DFT results

cubic Ca8Pd (Fm-3m); DFT (PBEsol) (remark: without LO-TO splitting); highest phonon wavenumber at q = 0 (without LO–TO splitting): 206 cm^-1
tetragonal Sc2NiGa (P4/mmm); DFT-LDA; density of states within about 0.2 eV of the Fermi energy: 0.622 states/eV per atom; avg. Fermi velocity vF: 3.667 10⁵ m/s
Ga3AlAs4 (Cm); DFT (PBEsol); ΔHf: -0.33 eV atom⁻¹
rhombohedral AgInSTe (R3m); hybrid DFT (HSE06) (remark: doubtful); avg. Fermi velocity vF: 3.287 10⁵ m/s
Ca2Ti2SnO8 (C2/m); r²SCAN+D3(BJ)-ATM; hole eff. mass (directional harmonic avg.): 2.494 mₑ
tetragonal Pd8Ag (I4/mmm); DFT (r2SCAN); density of states within about 0.2 eV of the Fermi energy: 1.343 states/eV per atom
orthorhombic Zn5CuSiO8 (Immm); TM; magnetic moment per atom: 0.07 Bohr magnetons per atom
monoclinic TiMo3W2PtCu (Pm); PET-OMat-S (machine-learned potential); bulk modulus: 222 GPa
tetragonal LaNiRhSn2 (P4/nmm); DFT (r2SCAN); atomic volume: 20.9 A^3/atom
HfTi2Te6 (P-31m), -1.2% biaxial strain in the (0001) plane; r²SCAN+D3(BJ); atomic volume: 27.8 A^3/atom
orthorhombic ordered MgSe0.125Te0.875 (Fmm2), (100) in-plane biaxial strain of +0.75%; TASK; calculated min. direct gap: 4.226 eV
USi2 (P6/mmm); PET-OMat-S (machine-learned potential) (remark: doubtful: it relaxed to a cell whose proportions differ from the given one's by over 8%); ΔHf: -0.21 eV atom⁻¹ [experiment: USi2 (I41/amd): formation enthalpy = -128.1 kJ/mol (tellurium reaction calorimetry)]
tetragonal CaIn2Se4 (P-42m); PBEsol+D3(BJ); ΔHf: -0.78 eV atom⁻¹
Cd2SnGeP3As (Pm); MACE-MPA-0 (machine-learned potential); Hill-averaged shear modulus GH: 14.45 GPa; VRH-averaged elastic modulus E: 39.76 GPa; ω_max(Γ) of the simulation cell: 328.3 cm^-1; ΔE relative to the P1 configuration: 56.96 meV atom⁻¹; isotropic Poisson ratio (VRH): 0.376; polycrystalline longitudinal sound velocity: 3.943 km/s
monoclinic NaAuTe2 (C2/m), biaxially strained by +2% in the (001) plane, cell otherwise fixed; DFT (r2SCAN); mean NN distance: 2.858 Å; shortest Au–neighbor distance in the first coordination shell: 2.707 Å; distance from gold to the furthest atom in its first coordination sphere: 2.707 Å
monoclinic Cs3RbRhO4 (Cm), sheared by +1.8% between the [010] and [100] axes; hybrid DFT (HSE06); magnetic moment per atom: 0.33 Bohr magnetons per atom
tetragonal MgSc4Al5 (P4/mmm), (001) in-plane biaxial strain of +1.5%; DFT (r2SCAN); density of states within about 0.2 eV of the Fermi energy: 0.514 states/eV per atom; strain energy Es: 1.542 meV atom⁻¹; mean in-plane stress σ∥ (positive = tensile): 0.932 GPa
monoclinic Ga2Al4P5As (Cm), biaxially strained by +3% in the (001) plane, cell otherwise fixed; HSE06@PBE; calculated min. direct gap: 2.463 eV
triclinic Y3CuO6 (P-1); N12 (remark: doubtful); hole eff. mass (directional harmonic avg.): 1.432 mₑ
monoclinic Sr2CaO2I2 (C2/m); DFT (PBEsol); bulk modulus: 32 GPa
tetragonal TiNbPb2As2 (P4mm); revTPSS; density of states within about 0.2 eV of the Fermi energy: 0.444 states/eV per atom
tetragonal SrLiZnAs2 (I-4m2); DFT (r2SCAN); ΔHf: -0.86 eV atom⁻¹
tetragonal DyMnSb2 (P4/nmm); hybrid DFT (HSE06); magnetic moment per atom: 1.36 Bohr magnetons per atom
trigonal Ta2MoSi2C5 (P3m1), P3m1 ordering, 36% unlike pairs; DFT (r2SCAN); atomic volume: 12.4 A^3/atom
monoclinic Nb2SnReSe8 (Cm), uniaxial strain ε = +1.5% along [010]; r²SCAN+rVV10; unit-cell edge length a: 12.98 Å; unit-cell edge length b: 3.496 Å; c-axis lattice parameter: 12.28 Å; crystallographic density Dx: 6.785 g cm⁻³; mean NN distance: 2.579 Å; shortest Se–neighbor distance in the first coordination shell: 2.501 Å
TaW2 (Fd-3m); PET-MAD-S 1.6 (machine-learned potential); bulk modulus: 251 GPa
In2PSb (P-4m2); DFT-LDA; ΔHf: 0.11 eV atom⁻¹
SrNiSeO6 (P312); DFT (PBEsol); ΔHf: -1.41 eV atom⁻¹
KRuO3 (P21/c); DFT-LDA (remark: doubtful: the k-mesh, or the interpolation on it, may be too coarse); maximum spin magnetic moment on a single atom: 0.142 μB
trigonal Si5Ge6C (P3m1); DFT (r2SCAN); ΔHf: 0.22 eV atom⁻¹
hexagonal Hf4AuGeC2 (P-6m2), (0001) in-plane biaxial strain of -3%; DFT-LDA; density of states within about 0.2 eV of the Fermi energy: 0.483 states/eV per atom
trigonal Nb2MoReTe8 (P3m1); DFT (r2SCAN); magnetic moment per atom: 0.17 Bohr magnetons per atom